At the DFT (PBEsol) level, cubic CrMn2Ni (#225) (remark: doubtful) shows a density of states within about 0.2 eV of the Fermi level of 1.125 states/eV per atom, a mean Fermi velocity of 1.985 10⁵ m/s, a spin polarisation near the Fermi level of -55.56 % and a largest spin moment on one atom of 2.391 μB.
According to MS1, tetragonal ZrTa2W3 (#123) (constrained to the ZrTa2Nb3 lattice) has a density of states within about 0.2 eV of the Fermi level of 1.036 states/eV per atom.
At the HSE12s level, tetragonal La2BiO2 (#139) shows a density of states within about 0.2 eV of the Fermi level of 0.129 states/eV per atom.
According to DFT (PBEsol), orthorhombic ZnAg3 (#47) has a density of states within about 0.2 eV of the Fermi level of 0.273 states/eV per atom, a mean Fermi velocity of 10.88 10⁵ m/s, a shear modulus (Hill average) of 25.33 GPa, a Young's modulus (Hill average) of 70.85 GPa, a Drude plasma energy (mean over directions) of 8.860 eV and a resistivity times mean free path, ρλ (mean over directions) of 8.450 10⁻¹⁶ Ω m².
At the DFT (r2SCAN) level, Hf2Ga (I4/mmm) shows a density of states within about 0.2 eV of the Fermi level of 0.364 states/eV per atom, a mean Fermi velocity of 6.177 10⁵ m/s, a Drude plasma energy (mean over directions) of 4.362 eV, a Drude plasma energy (in the basal plane) of 4.995 eV, a Drude plasma energy (along c) of 2.677 eV and a resistivity times mean free path, ρλ (mean over directions) of 17.07 10⁻¹⁶ Ω m².
At the v2-sregTM level, hexagonal VZn2 (#191) (remark: not the ground state; doubtful) shows a density of states within about 0.2 eV of the Fermi level of 0.828 states/eV per atom and a mean Fermi velocity of 2.002 10⁵ m/s.
At the DFT (LDA) level, PdAg3N (Pm-3m) shows a density of states within about 0.2 eV of the Fermi level of 0.131 states/eV per atom.
At the WC level, tetragonal CaCo2Ge2 (#139) (constrained to the BaCo2Ge2 lattice) shows a density of states within about 0.2 eV of the Fermi level of 0.410 states/eV per atom.
According to DFT (PBEsol), orthorhombic In3RhGa2 (#71) has a density of states within about 0.2 eV of the Fermi level of 0.425 states/eV per atom.
At the r2SCAN+SOC level, LaZnInGa2 (Imm2) shows a density of states within about 0.2 eV of the Fermi level of 0.234 states/eV per atom.
According to WC, tetragonal Au2In2BiSb (#115) ((001)-plane biaxial strain: +3%) has a density of states within about 0.2 eV of the Fermi level of 0.383 states/eV per atom.
At the DFT (r2SCAN) level, SrCo2In2 (I4/mmm) shows a density of states within about 0.2 eV of the Fermi level of 0.780 states/eV per atom, a shear modulus (Hill average) of 35.57 GPa, a Young's modulus (Hill average) of 93.28 GPa, an elastic constant C11 of 129.9 GPa, an elastic constant C12 of 45.97 GPa and an elastic constant C13 of 65.54 GPa.
At the HISS level, hexagonal PdCu6Ge (#187) shows a density of states within about 0.2 eV of the Fermi level of 0.227 states/eV per atom.
According to vdW-DF2, tetragonal ordered Mg0.5Zn0.5Y (#123) has a density of states within about 0.2 eV of the Fermi level of 1.238 states/eV per atom, a mean Fermi velocity of 2.173 10⁵ m/s, a shear modulus (Hill average) of 21.35 GPa, a Young's modulus (Hill average) of 55.48 GPa, an elastic constant C11 of 66.08 GPa and an elastic constant C12 of 36.10 GPa.
According to rMS-RPBEl, cubic ScNbCo4 (#216) ((110)-plane biaxial strain: +2%) has a density of states within about 0.2 eV of the Fermi level of 1.309 states/eV per atom, an energy relative to the unstrained cell of 10.71 meV/atom and a mean in-plane stress, positive in tension of 6.687 GPa.
According to DFT (PBEsol), Ta3Pd2 (I4/mmm) (on the lattice of V3Pd2) has a density of states within about 0.2 eV of the Fermi level of 0.602 states/eV per atom, a Drude plasma energy (mean over directions) of 6.021 eV, a Drude plasma energy (in the basal plane) of 6.715 eV, a Drude plasma energy (along c) of 4.311 eV, a resistivity times mean free path, ρλ (mean over directions) of 8.948 10⁻¹⁶ Ω m² and a resistivity times mean free path, ρλ (in the basal plane) of 6.995 10⁻¹⁶ Ω m².
At the DFT (PBEsol) level, orthorhombic TaZrCN (#25) shows a density of states within about 0.2 eV of the Fermi level of 0.244 states/eV per atom, a shear modulus (Hill average) of 165.8 GPa, a Young's modulus (Hill average) of 419.3 GPa, a Poisson's ratio (Hill average) of 0.264, a longitudinal speed of sound in a polycrystal of 6.890 km/s and a transverse speed of sound in a polycrystal of 3.900 km/s.
At the r2SCAN+SOC level, trigonal LaMn2Sb2 (#164) shows a density of states within about 0.2 eV of the Fermi level of 0.493 states/eV per atom, a largest spin moment on one atom of 3.963 μB and a largest orbital moment on one atom, in size of 0.014 μB.
At the LDA+SOC level, cubic La3AlO (#221) shows a density of states within about 0.2 eV of the Fermi level of 0.642 states/eV per atom.
According to DFT (PBEsol), orthorhombic TiNbGaAl (#47) ((100)-plane biaxial strain: -2%) has a density of states within about 0.2 eV of the Fermi level of 0.563 states/eV per atom, a mean Fermi velocity of 4.792 10⁵ m/s, an energy relative to the unstrained cell of 4.147 meV/atom and a mean in-plane stress, positive in tension of -2.379 GPa.
According to HISS, rhombohedral Mo2Si3C5 (#160) (-1.5% [0001] uniaxial strain, lateral dimensions fixed) has a density of states within about 0.2 eV of the Fermi level of 0.210 states/eV per atom, an energy relative to the unstrained cell of 4.016 meV/atom and a uniaxial stress, positive in tension of -7.831 GPa.
At the WC level, cubic Zr3In (#223) shows a density of states within about 0.2 eV of the Fermi level of 1.155 states/eV per atom.
At the hybrid DFT (HSE06) level, Pt3Ag2 (P-3m1) shows a density of states within about 0.2 eV of the Fermi level of 0.469 states/eV per atom.
At the DFT (r2SCAN) level, orthorhombic TaAu (#59) shows a density of states within about 0.2 eV of the Fermi level of 0.443 states/eV per atom, a mean Fermi velocity of 4.704 10⁵ m/s, a Drude plasma energy (mean over directions) of 4.349 eV and a resistivity times mean free path, ρλ (mean over directions) of 14.47 10⁻¹⁶ Ω m².
At the HSEsol level, tetragonal Hf3ZrCN2 (#107) shows a density of states within about 0.2 eV of the Fermi level of 0.377 states/eV per atom.
At the DFT (r2SCAN) level, TiPtNiZn (I-4m2) (-2.25% uniaxial strain along [100], other dimensions held) (remark: doubtful: the average over energy may be far from the value at the Fermi level itself, and can even change the other way) shows a density of states within about 0.2 eV of the Fermi level of 0.455 states/eV per atom.
According to r2SCAN+SOC, rock-salt tantalum carbide (ε_[110] = +4.5%, uniaxial) has a density of states within about 0.2 eV of the Fermi level of 0.309 states/eV per atom, a mean Fermi velocity of 9.592 10⁵ m/s, a Drude plasma energy (mean over directions) of 8.257 eV, a resistivity times mean free path, ρλ (mean over directions) of 7.108 10⁻¹⁶ Ω m² and a uniaxial stress, positive in tension of 20.39 GPa. Experimentally, unstrained TaC (Fm-3m) has a plasma energy of 7.9 eV (fit to optical phase data).
According to hybrid DFT (HSE06), TaNb3Ti2C3 (P3m1) has a density of states within about 0.2 eV of the Fermi level of 0.593 states/eV per atom.
At the hybrid DFT (HSE06) level, NdNi4Cd (F-43m) shows a density of states within about 0.2 eV of the Fermi level of 0.293 states/eV per atom, a spin polarisation near the Fermi level of 25.35 % and a largest spin moment on one atom of 3.000 μB.
According to hybrid DFT (HSE06), hexagonal LaCu2Ag3 (#191) (constrained to the LaPt2Ag3 lattice) has a density of states within about 0.2 eV of the Fermi level of 0.440 states/eV per atom.
At the DFT (LDA) level, Ti3Si (Pmmn) shows a density of states within about 0.2 eV of the Fermi level of 0.769 states/eV per atom.
At the r2SCAN+SOC level, hexagonal Hf4AsGaN2 (#187) shows a density of states within about 0.2 eV of the Fermi level of 0.304 states/eV per atom.